First-principles data

When Cd₂Ag₃PO₆ (space group C2/m) is calculated with DFT (r2SCAN), the formation energy from the elements is -1.08 eV/atom.
We ran DFT (PBEsol) on AlIn₆P₃As₄ (space group R3m) and found that its formation energy from the elements is -0.08 eV/atom.
We ran WC on HfPd4In3 (space group R-3m) and found that its formation energy from the elements is -0.61 eV/atom.
We ran DFT (r2SCAN) on Zn₂GeTiP₄ (space group I-4) and found that its formation energy from the elements is -0.36 eV/atom.
We ran DFT-LDA on Pd₃Y₂Mg (space group P4/mmm) and found that its formation energy from the elements is -0.82 eV/atom.
We ran DFT (r2SCAN) on CdMnS₂ (space group P-4m2) (remark: not the ground state; doubtful: it includes the strain energy of another functional's geometry) and found that its formation energy from the elements is -0.74 eV/atom.
When Cu₇Ru₃ (space group Cm) is calculated with SevenNet-l3i5 (machine-learned potential), the formation energy from the elements is 0.21 eV/atom.
We ran DFT (r2SCAN) on Al₈As₇Sb (space group R3) and found that its formation energy from the elements is -0.40 eV/atom.
We ran DFT (PBEsol) on Ni₂CuPt₂Fe₂ (space group C2/m) and found that its formation energy from the elements is -0.10 eV/atom.
We ran PET-OMat-S (machine-learned potential) on VSeS (space group Pm) (remark: doubtful: it includes the strain energy of another functional's geometry) and found that its formation energy from the elements is -0.78 eV/atom.
We ran DFT (r2SCAN) on NiFe2TiO6 (space group R3) (remark: doubtful) and found that its formation energy from the elements is -2.02 eV/atom.
When CuAuPb₂S₂F₂ (space group P-4m2) is calculated with DFT (PBEsol), the formation energy from the elements is -0.97 eV/atom.
Experiment gives CrS (phase not stated) a formation enthalpy of -150.5 kJ/mol (298.15 K). We ran hybrid DFT (HSE06) on CrS (space group P6₃/mmc) (remark: not the ground state; doubtful: it includes the strain energy of another functional's geometry) and found that its formation energy from the elements is -0.62 eV/atom.
We ran DFT (r2SCAN) on SnCe₂LaO (space group P4/mmm) (remark: doubtful) and found that its formation energy from the elements is -1.64 eV/atom.
We ran PET-MAD-S 1.6 (machine-learned potential) on PtWTaS₆ (space group Cm) (remark: doubtful: it includes the strain energy of another functional's geometry) and found that its formation energy from the elements is -0.79 eV/atom.
We ran MS1 on Al₅InAs₃P₃ (space group P3m1) and found that its formation energy from the elements is -0.60 eV/atom.
When Pt5Cu7 (space group Cmmm) is calculated with BEEF-vdW (remark: doubtful: it includes the strain energy of another functional's geometry), the formation energy from the elements is -0.05 eV/atom.
Experimentally, NaAlSiO4 (carnegieite) has a formation enthalpy of -2104.3 kJ/mol, or -3.1157 eV/atom (298 K). When NaAlSiO4 (space group I-4) is calculated with vdW-DF2, the formation energy from the elements is -3.06 eV/atom.
We ran hybrid DFT (HSE06) on GaYZnSe₂Te₂ (space group C2) (remark: doubtful: it includes the strain energy of another functional's geometry) and found that its formation energy from the elements is -0.96 eV/atom.
We ran BEEF-vdW on In₁₃C₂ (space group R-3m) and found that its formation energy from the elements is 0.44 eV/atom.
In the lab, CuInS2 (I-42d) shows a formation enthalpy of -221.7 kJ/mol, or -0.5744 eV/atom. We ran mBEEF on CuInS₂ (space group R-3m) (remark: doubtful: it includes the strain energy of another functional's geometry) and found that its formation energy from the elements is -0.47 eV/atom.
When ZrPtSn2S8 (space group C2/m) is calculated with DFT-LDA (remark: doubtful: it includes the strain energy of another functional's geometry), the formation energy from the elements is -0.74 eV/atom.
We ran DFT (r2SCAN) on Ga₂Fe₆N (space group P4/mmm) (remark: doubtful) and found that its formation energy from the elements is -0.10 eV/atom.
When Fe₂TiSr₃O₉ (space group P4/mmm) is calculated with DFT (r2SCAN), the formation energy from the elements is -2.69 eV/atom.
When Sn₄PbS₅ (space group C2/m) is calculated with PET-OMat-S (machine-learned potential), the formation energy from the elements is -0.45 eV/atom.
We ran DFT (r2SCAN) on YSiGe (space group P-6m2) (P-6m2 order with 33% unlike pairs) and found that its formation energy from the elements is -0.51 eV/atom.
We ran hybrid DFT (HSE06) on TiFe4In (space group F-43m) (remark: doubtful: it includes the strain energy of another functional's geometry) and found that its formation energy from the elements is -0.07 eV/atom.
We ran RPA@r2SCAN on V₂Zr₂B₃ (space group C2/m) and found that its formation energy from the elements is -0.34 eV/atom.
When TaMoV2GeSi (space group Pm) is calculated with PET-OMat-S (machine-learned potential), the formation energy from the elements is -0.38 eV/atom.
When PtHf₃S₄Te₄ (space group P2/m) is calculated with r2SCAN+D3(BJ), the formation energy from the elements is -1.03 eV/atom.
We ran SevenNet-0 (machine-learned potential) on RhYLiSb (space group F-43m) and found that its formation energy from the elements is -0.79 eV/atom.
We ran r2SCAN+SOC on In₂Au₂Sr (space group P4/nmm) and found that its formation energy from the elements is -0.63 eV/atom.